DFT results

At the DFT (r2SCAN) level, tetragonal AgPbSeF in P4/nmm shows a computed band gap of 1.5 eV. At the optB88-vdW level, Mg4ZnGa in P4/mmm shows a computed band gap of 0.0 eV. At the hybrid DFT (HSE06) level, orthorhombic ordered In₀.₅Al₀.₅Te in Pnma shows a computed band gap of 0.2 eV. At the M06-SX level, trigonal MgZn₅Se₂Te₄ in P3m1 shows a computed band gap of 1.8 eV. At the hybrid DFT (HSE06) level, trigonal Ir₃PtNi₂ in P3m1 shows a computed band gap of 0.0 eV. At the PBEsol0 level, trigonal In₆AsN₅ in P31m shows a computed band gap of 1.1 eV. According to PBEsol+SOC, monoclinic Fe₃Ni in P2/m ([100] axis strained uniaxially by +2%) has a computed band gap of 0.0 eV. At the DFT (r2SCAN) level, tetragonal Cs₂CuAuCl₂Br₄ in I4/mmm shows a computed band gap of 0.6 eV. At the DFT (PBEsol) level, orthorhombic CuAlSSe in I2₁2₁2₁ shows a computed band gap of 1.3 eV. According to HSE06+D3, orthorhombic TiBr₂Cl in Amm2 has a computed band gap of 1.7 eV. According to AM05, MgTiO3 in Cmcm has a computed band gap of 2.0 eV. In the lab, MgTiO3 (geikielite, R-3) shows a band gap of 3.7 eV. According to hybrid DFT (HSE06), rhombohedral Ag₃AsO₃ in R3c has a computed band gap of 2.9 eV. At the AM05 level, orthorhombic AuIn₂ in Pnma shows a computed band gap of 0.0 eV. Experiment gives AuIn2 (Fm-3m) a band gap of 0 eV (a metal, no gap). At the rev-vdW-DF2 level, trigonal In₃AlNSb₃ in P3m1 shows a computed band gap of 0.0 eV. According to DFT (r2SCAN), Cd2Ru3O8 in C2/m has a computed band gap of 0.0 eV. At the DFT (PBEsol) level, trigonal Ga₂AlAs₂Bi in P3m1 (lattice parameters set to Ga₂AlAs₂Sb values) shows a computed band gap of 0.0 eV. At the DD-r2SCANH level, monoclinic C₉H₃Cl₂NO₂S in C2/c shows a computed band gap of 5.2 eV. According to hybrid DFT (HSE06), tetragonal YSc₂Pd₃ in P4/mmm (+1.6% equibiaxial strain in (001)) has a computed band gap of 0.0 eV. At the RS-DDH level, rhombohedral LaOH in R-3m shows a computed band gap of 4.6 eV. According to hybrid DFT (HSE06), La4Ru4AlGa in C2 (+2.4% biaxial strain in the (100) plane) has a computed band gap of 0.0 eV. According to hybrid DFT (HSE06), Mg2La3AlO8 in Amm2 has a computed band gap of 3.8 eV. According to hybrid DFT (HSE06), monoclinic K₄AuCuAsP in Cm (2 GPa) has a computed band gap of 1.7 eV. At the vdW-DF2 level, beta-titanium shows a computed band gap of 0.0 eV. When Ti (Im-3m) is measured, the band gap is 0 eV (β (bcc), metallic, no gap). According to DFT-LDA, tetragonal Pb₂HgS₃ in I4/mmm has a computed band gap of 0.0 eV. According to vdW-DF-C09, cubic Sr₃IrO₆ in Fm-3m has a computed band gap of 0.0 eV. At the GAM level, cubic ZrFeRu₄ in F-43m (lattice parameters set to ZrFeCo₄ values) shows a computed band gap of 0.0 eV. At the DFT (PBEsol) level, orthorhombic Cu₃VSe₂Te₂ in Cmm2 (ordered Cmm2 structure) shows a computed band gap of 0.5 eV. At the TASK level, monoclinic AlGaS₂Te in Cc shows a computed band gap of 3.0 eV. According to HSE06+D3(BJ), MoSe2 in P-3m1 (on the lattice of NbSe2) has a computed band gap of 0.0 eV. As measured, MoSe2 (P63/mmc) has a band gap of 1.1 eV (n-type). At the r2SCAN0 level, Ca4Mg4Si3Ge in I4mm (+1% biaxial strain in the (001) plane) shows a computed band gap of 1.2 eV. At the DFT (PBEsol) level, tetragonal Pb₃CdSe₄ in P4/mmm ([110] axis strained uniaxially by -4.5%) shows a computed band gap of 0.0 eV. According to vdW-DF-cx, rhombohedral V₃Mo₂ in R-3m has a computed band gap of 0.0 eV.